DFT (PBEsol) gives TiPt3Si4 in Pm a mean density of states in a window of roughly ±0.2 eV centred on EF of 0.569 states/eV per atom. optB88-vdW predicts that hexagonal boron nitride (remark: doubtful) has a hole effective mass mh* harmonically averaged over directions of 0.975 m_0. DFT (PBE) gives Cd3Nb in No. 221 a bulk modulus B0 of 93 GPa. LAK predicts that manganese phosphide in No. 194 has a net magnetization of 1.41 μB per atom. When MnP (Pnma) is measured, the saturation moment per atom is 0.6 μB. DFT (r2SCAN) predicts that cadmium sulfide in No. 187 (remark: doubtful: it includes the strain energy of another functional's geometry) has a ΔE relative to the WZ phase of 307.8 meV atom⁻¹. hybrid DFT (HSE06) predicts that GeO4Ti in No. 30 (on the lattice of SnGeO4) has a theoretical E_gap of 3.64 eV. DFT (PBEsol) predicts that HfN3VZr in No. 164 (P-3m1 order with 33% unlike pairs) (remark: doubtful: it includes the strain energy of another functional's geometry) has an energy per atom referenced to the P3m1 atomic arrangement of 0.424 meV atom⁻¹. DFT (PBEsol) predicts that manganese orthosilicate in No. 227 (on the lattice of Co2SiO4) has a max. atomic spin moment ms of 4.000 μ_B. As measured, unstrained Mn2SiO4 (orthorhombic, Pnma) has an ordered moment of 5 μB (for Mn, 4.2 K). PET-OMat-S+D3(BJ) (machine-learned potential) gives HfS5SeZr2 in No. 156 (+4.5% shear strain between [1-100] and [11-20]) a strain energy per atom of 7.051 meV atom⁻¹ and a τ of 2.306 GPa. EDIP (force field) gives silicon carbide in No. 156 (at 1.5 GPa) a mean atomic volume of 10.3 Å³ per atom. Measurements on SiC (51-layer polytype, R3m) at ambient pressure find a volume of 10.34 Å³/atom (diffraction). PET-OMat-S (machine-learned potential) gives BeLiP in No. 129 a bulk modulus B0 of 59 GPa. MACE-MPA-0 (machine-learned potential) gives Al8Ir2NiRh in No. 21 a G_VRH of 60.01 GPa, a Hill-averaged Young's modulus of 140.5 GPa, a νH of 0.171, a speed of sound (longitudinal, polycrystalline) of 4.777 km s⁻¹, a transverse elastic wave velocity in the polycrystal of 3.010 km s⁻¹ and a θD from the mean sound velocity of 392.1 K. MS2 predicts that In2AlAs3 in I-4m2 has a ΔHf of -0.34 eV per atom. GFN1-xTB (tight binding) predicts that ordered Si0.125Ge0.875 in No. 156 (-1.5% uniaxial strain along [0001]) has a lowest ω_opt(Γ) (< 0 if imaginary) of 41.04 cm^-1. PBE+D3 predicts that orthorhombic MgSiN2 in Pna21 (+2% biaxial strain in the (010) plane, other dimensions held) has a hole effective mass mh* harmonically averaged over directions of 1.429 m_0. MACE-MPA-0 (machine-learned potential) gives lithium niobate in No. 127 a total energy with respect to the R3c structure of 111.6 meV atom⁻¹. DFT (r2SCAN) gives Mg2O6SiSn in No. 146 a bulk modulus B0 of 176 GPa. DFT (PBEsol) predicts that PbCd4SeTe4 in R3m has an a of 4.544 Å, a length of lattice vector c of 58.75 Å, a density ρ of 5.909 g/cm³ and a mean nearest-neighbour distance of 2.788 Å. GLLB-SC predicts that C2HfSi in No. 186 has an effective mass of electrons of 0.60 m_0. WC predicts that CuTi in No. 187 has a theoretical E_gap of 0.00 eV. r2SCAN+D3(BJ) predicts that ordered MoSe1.25S0.75 in No. 8 has a shortest Mo nearest-neighbour distance of 2.399 Å and a maximum first-shell bond length around molybdenum of 2.529 Å. SevenNet-l3i5 (machine-learned potential) gives HgSe3Te2Zn4 in No. 160 a bulk modulus B0 of 47 GPa. SevenNet-l3i5 (machine-learned potential) gives Al2B2GaN5 in No. 8 (-2% uniaxial strain along [001]) a mean atomic volume of 8.8 Å³ per atom. DFT (PBE) gives Hf2CSi in Pmmn a ΔHf of -0.65 eV per atom. DFT (PBE) gives CoKO2 in No. 82 (-1.5% biaxial strain in the (001) plane) a net magnetization of 0.00 μB per atom. DFT (PBEsol) predicts that V3Cr in Fm-3m has a lowest ω_opt(Γ) (< 0 if imaginary) of 252.8 cm^-1. PET-OMat-S (machine-learned potential) gives Sc4InN5 in R-3m a ΔHf of -1.51 eV per atom. LAK gives cubic perovskite lanthanum ferrite (at 6 GPa) (remark: doubtful) a net magnetization of 0.95 μB per atom. Experiment gives LaFeO3 (orthorhombic perovskite, Pnma) at ambient pressure a saturation moment per atom of 0.0088 μB (single crystal, in a saturating field, weak ferromagnetic moment of canted antiferromagnet, bulk). DFT-LDA gives H4KN2Na in No. 6 a density ρ of 1.820 g/cm³, a mean nearest-neighbour distance of 1.394 Å, a unit-cell parameter b of 3.474 Å, a length of lattice vector c of 5.708 Å, a lattice angle β of the conventional cell of 98.97 degrees and a mean bond length between the Na site and its 11 nearest neighbours of 2.730 Å. PBE+D3(BJ) predicts that NiAs-type AlAs in P63/mmc has a ΔHf of -0.26 eV per atom. Experimentally, AlAs (F-43m) has a formation enthalpy of -27.8 kcal/mol (298 K). GFN1-xTB (tight binding) predicts that MoSSe in P-6m2 (+3.6% biaxial strain in the (0001) plane) (remark: doubtful: it relaxed to a cell whose proportions differ from the given one's by over 8%) has a mean atomic volume of 20.2 Å³ per atom. DFT (PBE) gives D022 Pt3V (remark: not the ground state) a density ρ of 17.67 g/cm³, a mean nearest-neighbour distance of 2.747 Å, an a of 3.885 Å, a length of lattice vector c of 7.923 Å and a mean bond length between the Pt site and its 12 nearest neighbours of 2.765 Å. Experiment gives Pt3V (I4/mmm) a = 3.839 Å (X-ray powder diffraction).